{"compound": "AlInPd5", "space_group": "P4/mmm", "method": "DFT (r2SCAN)", "theoretical Eg [eV]": 0.00}
{"compound": "SrMgH4", "space_group": "Cmc21", "method": "hybrid DFT (HSE06)", "theoretical Eg [eV]": 3.71}
{"compound": "AgAuCl4", "space_group": "C2/c", "method": "hybrid DFT (HSE06)", "theoretical Eg [eV]": 1.86}
{"compound": "Cr2GeSe4", "space_group": "C2/m", "method": "hybrid DFT (HSE06)", "theoretical Eg [eV]": 0.46}
{"compound": "AgNaO6Sb2", "space_group": "R3", "method": "hybrid DFT (HSE06)", "theoretical Eg [eV]": 2.52}
{"compound": "Ag2BaS2", "space_group": "P-3m1", "method": "hybrid DFT (HSE06)", "theoretical Eg [eV]": 2.01}
{"compound": "Br3HgTl", "space_group": "P4/mmm", "method": "hybrid DFT (HSE06)", "theoretical Eg [eV]": 2.04}
{"compound": "Ga2S3", "space_group": "C2", "method": "DFT (PBEsol)", "theoretical Eg [eV]": 1.73, "observed": "Ga2S3 (α): band gap = 3.42 eV (77 K, transmission and reflectivity)"}
{"compound": "HoNbO4", "space_group": "C2/c", "method": "hybrid DFT (HSE06)", "remark": "4f levels left out", "theoretical Eg [eV]": 5.23, "observed": "optical gap = 4.93 eV (from a fit with excitons, not a Tauc plot, at room temperature, by diffuse reflectance, on a powder)"}
{"compound": "KO3V", "space_group": "Pbcm", "method": "hybrid DFT (HSE06)", "theoretical Eg [eV]": 4.62, "observed": "band gap = 3.1 eV (powder, 295 K, diffuse reflectance)"}
{"compound": "BGe3H2Th3", "space_group": "P-62m", "method": "DFT (r2SCAN)", "theoretical Eg [eV]": 0.00}
{"compound": "BaCa(O2)2", "space_group": "C2/m", "method": "hybrid DFT (HSE06)", "theoretical Eg [eV]": 4.10}
{"compound": "Si2B3ON5", "space_group": "Cm", "method": "GW (G0W0@r2SCAN)", "theoretical Eg [eV]": 6.62}
{"compound": "MgBCH", "space_group": "Pca21", "method": "DFT (r2SCAN)", "theoretical Eg [eV]": 1.61}
{"compound": "ilmenite MgO3Ti", "method": "hybrid DFT (HSE06)", "theoretical Eg [eV]": 5.38, "observed": "band gap = 3.7 eV (298 K)"}
{"compound": "Cu2ISr2", "space_group": "R-3m", "method": "DFT (r2SCAN)", "theoretical Eg [eV]": 0.00}
{"compound": "C2PWZr2", "space_group": "P3m1", "method": "DFT (r2SCAN)", "theoretical Eg [eV]": 0.00}
{"compound": "Rh6Si4Zr", "space_group": "P-6m2", "method": "DFT (r2SCAN)", "theoretical Eg [eV]": 0.00}
{"compound": "BrOY", "space_group": "P4/nmm", "method": "hybrid DFT (HSE06)", "theoretical Eg [eV]": 5.69}
{"compound": "As2Ge3S3", "space_group": "Pmn2_1", "method": "r2SCAN+rVV10", "theoretical Eg [eV]": 0.69}
{"compound": "SrAgP", "space_group": "P-6m2", "method": "hybrid DFT (HSE06)", "theoretical Eg [eV]": 0.00}
{"compound": "NaTa2O5", "space_group": "Cmmm", "method": "r2SCAN+rVV10", "theoretical Eg [eV]": 0.00}
{"compound": "LiNaO4Sc2", "space_group": "R-3m", "method": "hybrid DFT (HSE06)", "theoretical Eg [eV]": 5.78}
{"compound": "Li(NH3)Cl", "space_group": "Cmc21", "method": "hybrid DFT (HSE06)", "theoretical Eg [eV]": 6.44}